First-principles data

At the DFT-LDA level, ReTe₂ (rhenium ditelluride) (space group P-3m1, no. 164) shows a cell volume per atom of 24.0 Å^3/atom.

According to GGA-PBEsol, BaCd2PAs (space group P4mm) has a cell volume per atom of 29.0 Å^3/atom.

At the MACE-MPA-0 (machine-learned potential) level, Br1 Mg2 P1 (space group R-3m, no. 166) shows a cell volume per atom of 22.0 Å^3/atom.

According to GGA-PBEsol, NiSi (nickel monosilicide) (space group Pmmn, no. 59) (-2.25% strain applied along the [100] axis) has a cell volume per atom of 11.2 Å^3/atom. When unstrained NiSi (Pnma) is measured, the volume is 12.09 Å³/atom (diffraction).

According to GGA-PBEsol, ordered CoGe₀.₁₂₅Si₀.₈₇₅ (space group Cm, no. 8) has a cell volume per atom of 11.5 Å^3/atom.

According to GGA-PBEsol, Al3In (space group I4/mmm) (-2% biaxial strain in the (001) plane) (remark: doubtful: the k-mesh, or the interpolation on it, may be too coarse) has a cell volume per atom of 18.5 Å^3/atom.

At the WC level, ordered Ga₀.₇₅Al₀.₂₅P₀.₇₅As₀.₂₅ (space group Cm, no. 8) (+3% strain applied along the [010] axis) shows a cell volume per atom of 21.4 Å^3/atom.

According to GGA-PBE, Hg4 In1 Sr2 Tl1 (space group R-3m, no. 166) (-1.2% strain applied along the [0001] axis) has a cell volume per atom of 28.6 Å^3/atom.

At the EAM (force field) level, alpha-titanium (space group P6₃/mmc, no. 194) shows a cell volume per atom of 17.9 Å^3/atom. In the lab, it shows a volume of 17.66 Å³/atom (diffraction).

According to GGA-PBEsol, Ba2 O6 Sn1 Ti1 (space group Fm-3m, no. 225) has a cell volume per atom of 13.4 Å^3/atom.

At the MACE-MPA-0 (machine-learned potential) level, ordered Ge₀.₃₇₅Si₀.₆₂₅ (space group P3m1, no. 156) (under biaxial strain of -1% in the (0001) plane) shows a cell volume per atom of 21.2 Å^3/atom.

At the RPBE level, Cu1 Hg1 Na1 (space group P-6m2, no. 187) (remark: doubtful: it relaxed to a cell whose proportions differ from the given one's by over 8%) shows a cell volume per atom of 20.7 Å^3/atom.

According to r²SCAN, Hf1 O9 Sr3 Ti1 Zr1 (space group Amm2, no. 38) has a cell volume per atom of 13.4 Å^3/atom.

At the EAM (force field) level, Co6 Fe1 Pt1 (space group P4/mmm, no. 123) (under biaxial strain of -1.5% in the (110) plane) shows a cell volume per atom of 11.3 Å^3/atom.

According to GGA-PBEsol, Co1 Ru1 Si2 (space group P2₁, no. 4) has a cell volume per atom of 11.9 Å^3/atom.

At the GFN1-xTB (tight binding) level, ordered Ge₀.₅Si₂.₅N₄ (space group Pm, no. 6) (+2% strain applied along the [010] axis) shows a cell volume per atom of 11.7 Å^3/atom.

According to GGA-PBEsol, ordered Mg₀.₂₅Zn₀.₇₅O (space group P3m1, no. 156) (under biaxial strain of +1.2% in the (11-20) plane) has a cell volume per atom of 11.9 Å^3/atom.

At the GGA-PBEsol level, ScTaO₄ (scandium tantalate) (space group I-4m2, no. 119) (+3% strain applied along the [100] axis) shows a cell volume per atom of 13.3 Å^3/atom.

According to SevenNet-l3i5 (machine-learned potential), Mg10TlGa (space group C2) (-4.5% biaxial strain in the (001) plane) has a cell volume per atom of 21.9 Å^3/atom.

At the GGA-PBEsol level, Ba3 O9 Sn2 Zr1 (space group P4/mmm, no. 123) shows a cell volume per atom of 14.3 Å^3/atom.

According to r²SCAN, ordered Ti₀.₂₅Zr₀.₇₅O₂ (space group I4/mmm, no. 139) has a cell volume per atom of 10.6 Å^3/atom.

According to GGA-PBEsol, Cu3 Ni2 (space group R-3m, no. 166) has a cell volume per atom of 10.9 Å^3/atom.

At the PBE+D3(BJ) level, Nb1 S8 V1 W2 (space group Pmm2, no. 25) (under biaxial strain of -0.75% in the (010) plane) shows a cell volume per atom of 17.2 Å^3/atom.

At the DFT-LDA level, AlBNP (space group P3m1) shows a cell volume per atom of 11.3 Å^3/atom.